{"compound": "Nb2WMoS8", "space_group": "#25", "system": "+2% (010) biaxial strain", "method": "PBE+D3(BJ)", "volume [Å³ per atom]": 18.6}
{"compound": "RbPb2I5", "space_group": "#140", "method": "PBEsol+D3", "volume [Å³ per atom]": 37.4}
{"compound": "MgCd2S3", "space_group": "#186", "system": "under 6 GPa pressure", "method": "DFT (PBEsol)", "volume [Å³ per atom]": 22.0}
{"compound": "NbSiC2", "space_group": "#156", "method": "DFT (PBEsol)", "volume [Å³ per atom]": 12.1}
{"compound": "MnAs", "space_group": "Pnma", "system": "-1.5% biaxial strain in the (001) plane", "method": "DFT (PBEsol)", "volume [Å³ per atom]": 13.4}
{"compound": "Pb2FeBiO6", "space_group": "#225", "system": "under 2.5 GPa pressure", "method": "DFT (PBEsol)", "remark": "not the ground state", "volume [Å³ per atom]": 13.2}
{"compound": "ZrTi3O8", "space_group": "#10", "method": "GFN1-xTB (tight binding)", "volume [Å³ per atom]": 9.9}
{"compound": "La2FeMnO6", "space_group": "#225", "method": "DFT-LDA", "volume [Å³ per atom]": 10.7}
{"compound": "Ti3HfCN3", "space_group": "Amm2", "system": "+0.75% biaxial strain in the (100) plane", "method": "DFT (PBE)", "volume [Å³ per atom]": 10.5}
{"compound": "Ca2In", "space_group": "#62", "system": "+1% (001) biaxial strain", "method": "PET-OMAD-S (machine-learned potential)", "volume [Å³ per atom]": 31.1, "experiment": "unstrained Ca2In (Pnma): volume = 32.53 Å³/atom (diffraction)"}
{"compound": "PtIrSi2", "space_group": "#6", "method": "DFT (PBEsol)", "volume [Å³ per atom]": 14.5}
{"compound": "Ru2CoAl3", "space_group": "#164", "method": "SevenNet-l3i5 (machine-learned potential)", "volume [Å³ per atom]": 12.9}
{"compound": "MnFeCo", "space_group": "#107", "method": "MACE-MPA-0 (machine-learned potential)", "volume [Å³ per atom]": 11.2}
{"compound": "B2 PdIn", "system": "under 7.5 GPa pressure", "method": "DFT (PBEsol)", "volume [Å³ per atom]": 16.3}
{"compound": "YTaO4", "space_group": "#12", "system": "uniaxial strain ε = -3% along [100]", "method": "DFT (PBE)", "volume [Å³ per atom]": 15.4, "experiment": "unstrained YTaO4 (P2/c): volume = 12.25 Å³/atom (diffraction)"}
{"compound": "SiO2", "space_group": "#70", "method": "DFT (PBEsol)", "volume [Å³ per atom]": 13.9, "experiment": "SiO2 (P3121): volume = 12.62 Å³/atom (diffraction)"}